Calculated properties

Compound	Space group	System	Theory	Remark	Volume per atom [Å^3/atom]	experiment
18R-zinc sulfide	-	-	PBE	-	20.2	ZnS (10-layer polytype, P63mc): volume = 19.76 Å³/atom (diffraction)
Al2Hf5C3	R-3m, no. 166	-	PBEsol	-	15.5	-
CoMnO3	R-3	-0.8% biaxial strain in the (0001) plane	PBEsol	not the ground state	9.2	-
CuPb2N2	I4/mmm, no. 139	-	MACE-MPA-0 (machine-learned potential)	-	17.2	-
antifluorite magnesium germanide	-	-	PBE	-	23.0	-
dicalcium ruthenate	Cmce, no. 64	+1.5% uniaxial deformation along [010]	SevenNet-0 (machine-learned potential)	-	12.9	unstrained Ca2RuO4 (Pbca): volume = 12.69 Å³/atom (diffraction)
Mg2AsBr	R3m, no. 160	at 4 GPa	PET-OMat-S (machine-learned potential)	-	25.9	-
MoAl3	I4/mmm	-0.8% uniaxial strain along [110]	SevenNet-l3i5 (machine-learned potential)	-	15.2	unstrained MoAl3 (Cm): volume = 15.11 Å³/atom (diffraction)
Ni2Co3Fe3	Pmmm, no. 47	-	PET-OMat-S (machine-learned potential)	-	11.2	-
orthorhombic PVO4	Cmcm, no. 63	-	SevenNet-0 (machine-learned potential)	not the ground state	11.3	volume = 10.65 Å³/atom (diffraction)
Sc2O2Te	I4/mmm, no. 139	-1% uniaxial deformation along [001]	PBE	-	16.3	-
Na2KCl3	Immm, no. 71	-	r²SCAN	-	25.2	-
NbDyS4	I-4m2, no. 119	-	MACE-MPA-0 (machine-learned potential)	-	26.0	-
21R-silicon carbide	-	-	PBE	-	10.5	SiC (P3m1): volume = 10.35 Å³/atom (diffraction)
InAg	P-6m2, no. 187	-	r²SCAN	-	20.6	-
Fe4Ni	Fmmm	+1% biaxial strain in the (001) plane	MACE-MPA-0 (machine-learned potential)	-	12.0	-